Simulation summary

## In3AlNP3 (Cm)
HSE results
calculated smallest direct gap: 0.178 eV

## SrTiO₃ (strontium titanate) (P2₁/m, No. 11), ε_[001] = -3%, uniaxial
HSE results
calculated smallest direct gap: 5.876 eV
experiment: unstrained SrTiO3 (cubic perovskite): smallest direct gap 3.75 eV (Γ-Γ)

## NaGaSe2 (I-42d)
r²SCAN+D3(BJ) results
calculated smallest direct gap: 2.422 eV

## ScInAlN3 (P3m1), +2% biaxial strain in the (0001) plane, other dimensions held
GW (G0W0@r²SCAN) results
calculated smallest direct gap: 3.332 eV

## chalcostibite copper antimony disulfide
r²SCAN0 results
calculated smallest direct gap: 2.462 eV
experiment: smallest direct gap 1.45 eV (powder, diffuse reflectance)

## LiHTe (P21/m)
HSE results
calculated smallest direct gap: 2.094 eV
hole mass (harmonic mean over directions): 0.437 m_e

## Zn₃Cd₄S₅Te₂ (R3m, No. 160), (0001)-plane biaxial strain: +1%, cell clamped out of plane
HISS results
calculated smallest direct gap: 0.868 eV
energy relative to the unstrained cell: 1.939 meV/atom
mean in-plane stress, positive in tension: 1.231 GPa

## zinc blende magnesium selenide
r²SCANh results
calculated smallest direct gap: 3.880 eV
experiment: band gap 4.0 eV (zincblende)

## ZnAl2HfO6 (R3)
GW (G0W0@HSE06) results
calculated smallest direct gap: 6.925 eV

## Zr3TiO8 (P-43m), +0.8% biaxial strain in the (001) plane
HSE results
calculated smallest direct gap: 5.131 eV

## HgSe (mercury selenide) (Pnma, No. 62), -2.25% biaxial strain parallel to (100)
r²SCANh results
calculated smallest direct gap: 0.810 eV
experiment: unstrained HgSe (F-43m): band gap 0.0 eV (zero-gap material)

## Cd₂KNaAs₂ (P4mm, No. 99)
HSEsol results
calculated smallest direct gap: 0.506 eV

## Cd3Zn4Se7 (R3m), +2% biaxial strain in the (0001) plane, other dimensions held
r²SCAN+D4 results
calculated smallest direct gap: 1.192 eV

## ordered AlAs₀.₂Sb₀.₈ (R3m, No. 160), -0.8% biaxial strain parallel to (0001)
SCAN results
calculated smallest direct gap: 0.743 eV

## ordered Mg₀.₇₅Zn₀.₂₅Te (P4̄3m, No. 215)
MS1 results
calculated smallest direct gap: 2.345 eV

## Al8P5Sb3 (Pm)
MS-B86bl results
calculated smallest direct gap: 0.747 eV

## In2AlP2As (I-4m2), at 1 GPa
SCAN results
calculated smallest direct gap: 1.328 eV

## chalcopyrite silver gallium selenide
optB86b-vdW results
calculated smallest direct gap: 0.211 eV
experiment: band gap 1.7 eV (optical absorption edge)

## Hg₃MgSSe₂Te (Cm, No. 8), (100)-plane biaxial strain: +2.4%, cell clamped out of plane
PBEsol0 results
calculated smallest direct gap: 1.113 eV

## CdRbSbBr₃Cl₃ (P1, No. 1), ε_[100] = -0.8%, uniaxial
SCAN+rVV10 results
calculated smallest direct gap: 3.378 eV

## CaBa₂Se₃ (P3̄m1, No. 164)
GGA-PBEsol results
calculated smallest direct gap: 2.150 eV

## ordered In₁.₅Al₀.₅S₃ (Cm, No. 8), external pressure of 6 GPa
DD-RSH-CAM results
remark: doubtful: the cell's symmetry or starting geometry may have kept it from a lower structure
calculated smallest direct gap: 1.722 eV

## Lu₂C₃N₆ (R32, No. 155)
HSE results
calculated smallest direct gap: 5.028 eV

## Cs2Pd2PtSe4 (Fmmm), +1.5% biaxial strain in the (010) plane, other dimensions held
HSE results
calculated smallest direct gap: 2.138 eV